- Ti2CS in #194: PBEsol, quasi-harmonic to first order α_L (directional mean, 300 K, PBEsol) 6.9 10⁻⁶/K, PBEsol mean coefficient of linear thermal expansion (CLTE) between 300 and 1000 K 8.3 10⁻⁶/K, thermodynamic Gruneisen parameter γ_th from PBEsol at T = 300 K 1.49 [measured: linear thermal expansion coefficient 9.3 10⁻⁶/K (polycrystal, 298 to 1473 K, dilatometry)]
- β′-AgZn in Pm-3m: PBEsol, quasi-harmonic to first order α_L (directional mean, 300 K, PBEsol) 21.8 10⁻⁶/K, thermodynamic Gruneisen parameter γ_th from PBEsol at T = 300 K 2.76